Computed values

crystal; space group; system; measured; theory; remark; result
CdI2-type nickel ditelluride; -; -; volume = 22.94 Å³/atom (diffraction); optB86b-vdW; -; volume 23 Å³/atom
Nb3Br8; R-3m; -; volume = 25.64 Å³/atom (diffraction); HSE06+D3; -; volume 24 Å³/atom
3C-SiC; F-43m; -; smallest direct gap = 6.0 eV (cubic, 300 K); B3LYP; -; calculated least direct gap 6.34 eV
chalcopyrite copper thiogallate; -; -; volume = 18.72 Å³/atom (diffraction); r2SCAN+rVV10; -; volume 18 Å³/atom
orthorhombic Th2Se5 (thorium selenide); No. 60; -; volume = 24.07 Å³/atom (diffraction); vdW-DF2; -; volume 27 Å³/atom
rocksalt magnesium monosulfide; No. 225; -; -; r2SCAN0; -; "isotropic shear modulus 59.1 GPa; isotropic Young's modulus 143 GPa; isotropic Poisson's ratio 0.210; elastic constant C11 156 GPa; elastic constant C12 45.5 GPa; elastic constant C13 45.5 GPa"
Be2C; Fm-3m; -; formation enthalpy = -117.15 kJ/mol (298.15 K); BEEF-vdW, with its ensemble's spread; -; energy of formation -0.2 eV/atom
Co2FeGa; Fm-3m; -; volume = 11.80 Å³/atom (diffraction); r2SCAN; -; volume 11 Å³/atom
orthorhombic Ba2GdInSe5 (barium gadolinium indium selenide); No. 36; -; a = 4.269, b = 18.79, c = 13.269 Å (153 K, diffraction, on the paper's own axes); LDA; -; "lattice constant a 4.220 Å; lattice constant b 18.377 Å; lattice constant c 12.991 Å"
orthorhombic strontium tetraborate (SrB4O7); No. 31; -; a = 10.711, b = 4.427, c = 4.235 Å (diffraction, on the paper's own axes); MS2; -; "lattice constant a 10.708 Å; lattice constant b 4.419 Å; lattice constant c 4.229 Å"
cubic cobaltous oxide; No. 225; -; zone-centre TO phonon = 349 cm⁻¹ (infrared); BLYP; the mean of the levels into which its lower symmetry splits it; TO phonon at Γ 316 cm⁻¹
hexagonal Ni2Mo3O8 (nickel molybdenum oxide); No. 186; -; ordered moment = 1.47 μB (hexagonal, polar honeycomb M2Mo3O8 type, single crystal, for Ni, 2 K, single-crystal neutron diffraction); r2SCAN+U; -; spin moment of Ni 1.70 μB
rhombohedral lanthanum aluminium oxide; -; -; volume = 11.05 Å³/atom (diffraction); HSE06; -; volume 11 Å³/atom
monoclinic tetrachlorotitanium (TiCl4); No. 14; -; -; r2SCAN0; -; calculated band gap 5.9 eV
cubic yttrium iron garnet (Y3Fe5O12); No. 230; -; band gap = 3.0 eV; HSE06+D3; -; calculated least direct gap 3.31 eV
scheelite-type strontium tungsten oxide; -; on the r2SCAN structure; -; TASK; -; calculated band gap 5.5 eV